DFT results

With DFT-PBE, we obtain for rocksalt SrTe an atomic volume of 38 Å³ per atom. As measured, ZrO2 (P42/nmc) has a volume of 11.16 Å³/atom (diffraction). Calculations on tetragonal ZrO2 with DFT (LDA) yield an atomic volume of 11 Å³ per atom.